Computed values

1. SrSiO3 (Pm-3m): hybrid DFT (HSE06) calculated minimum vertical band gap 5.532 eV
2. sodium silver antimonide (Na3Ag3Sb2) (R-3m): M08-SO calculated minimum vertical band gap 2.780 eV
3. sodium lithium strontium selenide (NaLiSrSe2) (P3m1): hybrid DFT (HSE06) enthalpy of mixing ΔH_mix from the P-3m1 end members Li2SrSe2 and Na2SrSe2 30.23 meV atom⁻¹
4. VFeO3 (R3): hybrid DFT (HSE06) magnetic moment 0.4 μB per atom [expt.: VFeO3 (phase not stated): saturation moment per atom 0.03 μB (4.2 K, at 11 kG, weak net moment, vibrating coil magnetometer)]
5. rubidium lithium hydride (RbLi2H3) (Immm): DFT (LDA) (remark: doubtful: it includes the strain energy of another functional's geometry) E_form -0.4 eV/atom
6. 4H-Ge (P63/mmc), +3.6% biaxial strain in the (11-20) plane: DFT (LDA) min. optical phonon freq. at Γ (imag. as negative) 48.14 cm-1
7. Lu4N3 (I4/mmm): DFT (r2SCAN) density of states within about 0.2 eV of the Fermi energy 0.276 states/eV per atom
8. SrThF6 (Fm-3m): DFT (r2SCAN) (remark: without LO-TO splitting) highest phonon wavenumber at q = 0 (without LO–TO splitting) 560 cm-1
9. dolomite-type SrMgC2O6, +2% biaxial strain in the (0001) plane: DFT-PBEsol energy difference ΔE with respect to the unstrained lattice 5.156 meV atom⁻¹, mean in-plane stress (negative in compression) 3.585 GPa
10. BSH (P21/m), on the lattice of BSF: evGW+BSE binding energy of the first direct exciton 1.399 eV, refractive index at 589 nm including excitonic effects 1.807
11. KNO2 (C2): DFT-PBEsol volume per atom 18 Å³ per atom [expt.: KNO2 (Cm): volume 18.41 Å³/atom (diffraction)]
12. scandium copper yttrium oxide (ScCu2YO4) (P-3m1): DFT-PBEsol (remark: without LO-TO splitting) highest phonon wavenumber at q = 0 (without LO–TO splitting) 733 cm-1
13. Bi4As2Se3 (P-3m1), -2% uniaxial strain along [1-100]: r²SCAN+D3(BJ) energy difference ΔE with respect to the unstrained lattice 2.846 meV atom⁻¹, σ_uniaxial (tensile > 0) -1.617 GPa
14. lithium barium antimonide (LiBaSb) (P-6m2): WC me* 0.14 m0
15. Pb2SSe (I41/amd), at 3 GPa: DFT (r2SCAN) min. optical phonon freq. at Γ (imag. as negative) 38.71 cm-1
16. Ag2CdSe4 (I41/a): DFT (r2SCAN) (remark: doubtful: the cell's symmetry or starting geometry may have kept it from a lower structure) volume per atom 23 Å³ per atom
17. Mn2AlB2 MAB phase, +3% biaxial strain in the (001) plane: BEEF-vdW volume per atom 9 Å³ per atom [expt.: unstrained Mn2AlB2 (Cmmm): volume 9.35 Å³/atom (diffraction)]
18. B3AlP3As (Amm2): HSE12 calculated bandgap 0.8 eV
19. SbGaSO6 (P312): DFT (r2SCAN) E_form -1.2 eV/atom
20. beryllium cadmium zinc sulfide (BeCd2ZnS4) (R3m), -2.4% uniaxial strain along [11-20]: DFT-PBEsol energy difference ΔE with respect to the unstrained lattice 2.429 meV atom⁻¹, σ_uniaxial (tensile > 0) -1.595 GPa
21. W3TiSe4Te4 (Pmm2): DFT-PBEsol density of states within about 0.4 eV of the Fermi energy 0.407 states/eV per atom
22. 3R-TaS2 (R3m), -2% uniaxial strain along [0001]: r²SCAN+D3(BJ) (remark: without LO-TO splitting) highest phonon wavenumber at q = 0 (without LO–TO splitting) 411 cm-1 [expt.: unstrained TaS2 (2H, P63/mmc): highest zone-centre phonon 404 cm⁻¹ (single crystal, 300 K, Raman spectroscopy)]
23. Cs2MnI5Br (I4mm): DFT (LDA) magnetic moment 0.4 μB per atom
24. Ti2CAs (R-3m): DFT (r2SCAN) basal-plane ρe-ph at 300 K 30.03 μΩ-cm, phonon contribution to the c-axis resistivity at 300 K 246.0 μΩ-cm, e-ph coupling constant 0.670, electron MFP at 300 K 3.086 nm